DFT results

r2SCAN+rVV10 run on NaTeF5 in Pnma finished: net moment = 0.00 μB per atom
r2SCAN+rVV10 run on Ca3PdPt8 intermetallic in R3m, #160 finished: shear modulus = 71 GPa, Young's modulus = 187 GPa
r2SCAN+U run on barium vanadium oxide Ba3VO5 in I4/mcm, #140 (remark: the magnetic order is undecided) finished: largest atomic moment = 0.71 μB, magnetisation = 0.00 T, lead of parallel spins over the best other order = 0.0 meV per magnetic atom
r2SCAN run on Ti2ReIn intermetallic in Fm-3m, #225, (111) slab finished: work function = 4.24 eV
r2SCAN run on silver iridium vanadium fluoride Ag8IrV7F48 in P-1, #2 finished: volume = 14.0 Å³ per atom
r2SCAN run on iridium vanadium oxide IrVO5 in C2/c, #15, (110) slab finished: surface energy = 0.86 J/m²
BEEF-vdW, on RPBE's structures run on hafnium tantalum nitride HfTa2N4 in Cmcm, #63, (023) slab finished: adsorption energy of H by BEEF-vdW = -0.99 eV
r2SCAN+rVV10 run on Cu16Cd7CoSn8Te16S16 in Fmm2 finished: net moment = 0.00 μB per atom
PBEsol run on LiFeP in P4/nmm finished: mean surface energy of the equilibrium shape = 0.99 J/m², share of the equilibrium shape on its main form of face = 61 %, flatness of the equilibrium shape = 3.54, elongation of the equilibrium shape = 1, sphericity of the equilibrium shape = 0.72, formation energy of a 5 nm particle = -0.575 eV per atom
r2SCAN run on kesterite Ag2ZnSnTe4, neutral vacancy on the Zn sublattice, Zn-rich limit finished: defect formation energy = 1.76 eV
r2SCAN+rVV10 run on WGa31Sb8As24 in Cm finished: density = 5.53 g/cm³, cohesive energy = 3.39 eV/atom
r2SCAN+rVV10 run on zirconium niobium carbide ZrNb3C4 in R-3m, #166 finished: calculated band gap = 0.00 eV
the study of doping limits (r2SCAN+rVV10, against HSE06's band edges) run on BiSbTeSe2 in R3m finished: p-type doping limit above the valence-band top = -0.06 eV, n-type doping limit below the conduction-band bottom = 0.04 eV
r2SCAN run on Sc3Ag4Al4 intermetallic in Immm, #71, (112) slab finished: surface energy = 1.31 J/m²
r2SCAN, against HSE06's band edges run on anti-La2O3-type Mg3Sb2, H at an interstitial site finished: defect's donor level, below the conduction-band bottom = 0.36 eV, defect's deepest level, from the nearer band edge = 0.25 eV, defect's acceptor level, above the valence-band top = 0.25 eV, formation energy of interstitial H⁺ at the valence-band top = 1.59 eV
r2SCAN+U run on brannerite-type CoV2O6(310) surface (remark: perhaps lowered by a distortion) finished: surface energy = 0.86 J/m²
a hybrid's calculation of manganese's light (HSE06 ΔSCF on r2SCAN+U's structure, scaled to measurement) run on ordered Mg0.5Cd0.5Br2 in C2/m, #12 finished: energy of Mn²⁺'s emission = 1.921 eV
r2SCAN run on potassium magnesium telluride K2MgTe2 in Ibam, #72, without spin polarization finished: calculated band gap = 2.94 eV
r2SCAN run on NiAs-type CrSb in P63/mmc, #194 finished: largest atomic moment = 3.24 μB, magnetisation = 0.00 T, size of the spin polarisation at Fermi level = 0.00 %, lead of parallel spins over the best other order = -80 meV per magnetic atom [measured: ordered moment = 2.7 μB (B8_1 (NiAs type), for Cr, given as 2S, below Neel point, neutron diffraction)]
r2SCAN+rVV10 run on Th2Co2In intermetallic in P4/mbm, #127 finished: shear modulus = 36 GPa, Young's modulus = 97 GPa
r2SCAN run on strontium gallium bromide SrGa2Br6 in R3, #146 finished: energy of formation = -1.39 eV per atom
r2SCAN+rVV10 run on LaTe3 in Cmcm, (010) surface finished: surface energy = 0.18 J/m²
band alignment in G0W0 (on r2SCAN's bands) run on barium sulfide Ba2S3 in I41md, #109, (100) slab finished: ionisation energy by G0W0 = 5.14 eV, electron affinity by G0W0 at the most stable face = 1.77 eV
the study of a defect (r2SCAN, against HSE06's band edges) run on LaBiO3 in R3c, interstitial F finished: defect's formation energy in mid-gap, under the growth that favours it = 0.51 eV, interstitial's formation energy in mid-gap, from its element = -3.32 eV
a hydrogen-like model (on r2SCAN's band mass) run on zinc-blende CdSe in F-43m, #216, Mg at an interstitial site (remark: a hydrogen-like estimate) finished: defect's donor level, below the conduction-band bottom = 0.01 eV, defect's deepest level, from the nearer band edge = 0.06 eV
r2SCAN+U run on zirconium vanadium oxide Zr15VO32 in P1, #1 (remark: the magnetic order is undecided) finished: largest atomic moment = 0.77 μB, magnetisation = 0.02 T, lead of parallel spins over the best other order = 0.0 meV per magnetic atom
r2SCAN+rVV10 run on gallium selenide GaSe2 in P-1, #2 finished: shear modulus = 14 GPa, Young's modulus = 35 GPa
r2SCAN+rVV10 run on Zr2Ag intermetallic in I4/mmm, #139, (001) slab finished: surface energy = 1.60 J/m²
r2SCAN run on praseodymium iron silicide PrFeSi in P4/nmm, #129 (remark: 4f moments left out) finished: largest atomic moment = 2.44 μB, magnetisation = 0.00 T, size of the spin polarisation at Fermi level = 0.00 %, lead of parallel spins over the best other order = -112 meV per magnetic atom
r2SCAN run on CuTa2Te4 in C2/m, (20-1) surface finished: surface energy = 0.03 J/m²
r2SCAN run on YZrPb intermetallic in P4/nmm, #129 finished: bulk modulus = 75 GPa
r2SCAN+rVV10 run on copper mercury telluride CuHg2Te3 in Imm2, #44, neutral vacancy on the Cu sublattice, Cu-rich limit finished: defect formation energy = 0.96 eV